Simulation summary

compound & space group & case & method & remark & result & observed \\
\hline
GaIn$_{2}$Sb$_{3}$ & Cmcm, no. 63 & - & PET-MAD-S 1.6 (machine-learned potential) & doubtful: it relaxed to a cell whose proportions differ from the given one's by over 8% & lowest optical phonon frequency at Γ (imaginary shown as negative) -107.0 cm⁻¹ & - \\
AgCu$_{3}$OS & R3m, no. 160 & - & PBE+U+D3 & - & mean atomic volume 17.0 Å³/atom & - \\
rhombohedral Bi2FeAlO6 & No. 146 & (0001) plane strained biaxially by +2%, remaining dimensions unchanged & PET-OMat-S (machine-learned potential) & not the ground state & strain energy 10.26 meV atom⁻¹; average in-plane stress (tensile positive) 6.398 GPa & - \\
CrSi & P2$_{1}$3, no. 198 & uniaxial [111] strain of +1% & DFT (PBEsol) & - & DOS within ~0.2 eV of E$_{F}$ 1.061 states/eV per atom; strain energy 1.161 meV atom⁻¹; σ (uniaxial, tension positive) 3.248 GPa & - \\
Li$_{2}$O$_{6}$TiW & R3, no. 146 & - & PET-OMat-S (machine-learned potential) & - & mean atomic volume 10.4 Å³/atom & - \\
trigonal Bi2AlN3 & No. 164 & pressurized to 3 GPa & DFT (PBEsol) & without LO-TO splitting & ω$_{max}$(Γ) 487 cm⁻¹ & - \\
AlCaHSi & P3m1, no. 156 & - & r²SCAN+rVV10 & - & calculated band gap 0.62 eV & - \\
N$_{6}$Nb$_{3}$Ta$_{2}$Zr & Cm, no. 8 & - & PET-MAD-S 1.6 (machine-learned potential) & - & isotropic shear modulus μ (Hill approximation) 180.1 GPa; VRH-averaged elastic modulus E 433.2 GPa & - \\
MoSSe & Cm, no. 8 & +1% (100) biaxial strain & PBE+D3(BJ) & - & lattice parameter a 25.41 Å; lattice constant b 3.244 Å; c-axis length 5.614 Å; ρ 6.090 g/cc; mean NN distance 2.447 Å; shortest bond length from S to its first coordination sphere 2.398 Å & - \\
Cr$_{2}$CsO$_{6}$Y & P4/mmm, no. 123 & - & DFT (PBE) & - & calculated band gap 0.00 eV & - \\
S$_{4}$Se$_{2}$W$_{3}$ & - & ultrathin sheet & GFN1-xTB (tight binding) & - & calculated smallest direct gap 2.132 eV & - \\
O$_{9}$P$_{2}$Te$_{2}$ & Cc, no. 9 & uniaxial [100] strain of +1.5% & DFT (PBEsol) & doubtful & conduction-band effective mass 2.46 mₑ & - \\
AsNaSe$_{2}$ & R-3m, no. 166 & - & DFT (PBEsol) & - & mean atomic volume 22.7 Å³/atom & AsNaSe2 (Pc): volume 25.47 Å³/atom (100 K, diffraction) \\
ordered Sn$_{0.5}$Si$_{0.5}$O$_{2}$ & P2, no. 3 & +1% (001) biaxial strain & DFT (PBE) & doubtful & orientationally averaged effective hole mass (harmonic average) 8.359 mₑ & - \\
C$_{5}$Pb$_{2}$Si$_{3}$ & Cm, no. 8 & - & PET-OMat-S (machine-learned potential) & - & lowest optical phonon frequency at Γ (imaginary shown as negative) 78.53 cm⁻¹ & - \\
AgZr2 & Fmmm & - & DFT-LDA & - & DOS within ~0.4 eV of E$_{F}$ 0.717 states/eV per atom & - \\
Ir$_{3}$Mn & P6$_{3}$/mmc, no. 194 & - & RPBE & not the ground state & DOS within ~0.2 eV of E$_{F}$ 0.955 states/eV per atom; spin polarization near the Fermi level 58.48 %; highest spin moment of any atom 2.205 μB & - \\
beta-Ag$_{2}$Te & P2$_{1}$/c, no. 14 & -1.5% (001) biaxial strain & r2SCAN meta-GGA & - & DOS within ~0.4 eV of E$_{F}$ 0.127 states/eV per atom; strain energy 2.607 meV atom⁻¹; average in-plane stress (tensile positive) -1.225 GPa & - \\
InAl3O6 & Cm & -1% biaxial strain in the (001) plane & DFT (PBE) & - & mean atomic volume 10.7 Å³/atom & - \\
Al & Fm-3m & - & DFT (PBEsol) & - & ρ 2.768 g/cc; mean NN distance 2.840 Å; lattice parameter a 4.016 Å; average distance from the Al site to its 12 nearest neighbors 2.840 Å & density 2.7 g/cm³ (fcc), a = 4.05 Å \\
Ir$_{2}$Sb & Fm-3m, no. 225 & - & DFT (PBE) & without LO-TO splitting & ω$_{max}$(Γ) 228 cm⁻¹ & - \\
CoFe$_{7}$ & P2/m, no. 10 & uniaxial [010] strain of -1% & MEAM (force field) & - & mean atomic volume 11.6 Å³/atom & - \\
MoSe2 & - & sheet, +2.4% uniaxial strain in its plane, at right angles to a shortest lattice vector, other dimensions held & HSE06@PBE & - & electron affinity (EA) 3.69 eV & - \\
FeHfPdSi$_{2}$ & I-4m2, no. 119 & - & DFT (PBE) & - & mean atomic volume 14.7 Å³/atom & - \\
MgS & P6$_{3}$mc, no. 186 & -3% (0001) biaxial strain & DFT (PBEsol) & - & strain perpendicular to the (0001) plane 2.586 % & - \\
H3TeCCl3 & P21/c & +2% uniaxial strain along [010] & r²SCAN+D3(BJ) & - & average transverse strain -0.694 % & - \\
Na6GeS & P-6m2 & at 4 GPa & r2SCAN meta-GGA & - & DOS within ~0.2 eV of E$_{F}$ 0.207 states/eV per atom & - \\
Si$_{4}$TaTi$_{3}$ & Pmmm, no. 47 & - & DFT (PBEsol) & - & mean atomic volume 14.6 Å³/atom & - \\
Co$_{3}$NiRu & R3m, no. 160 & - & r2SCAN meta-GGA & - & total magnetic moment per atom 1.31 μB/atom & - \\
Hf$_{2}$S$_{7}$Sn$_{2}$Te & Cm, no. 8 & - & PET-OMAD-S (machine-learned potential) & - & incompressibility 38 GPa & - \\
HfTi3O8 & Cm & +1.2% biaxial strain in the (010) plane & SevenNet-l3i5+D3(BJ) (machine-learned potential) & - & strain energy 3.414 meV atom⁻¹; average in-plane stress (tensile positive) 3.519 GPa & - \\
BaSrTi2O6 & P4/mmm & P4/mmm order with 33% unlike pairs & HSEsol & - & calculated band gap 3.15 eV & Ba0.5Sr0.5TiO3 (alloy, Pm-3m): optical gap 3.2 eV (film, spin-coated at 8000 rpm on Si(100), annealed 850 C, reflectance Tauc plot) \\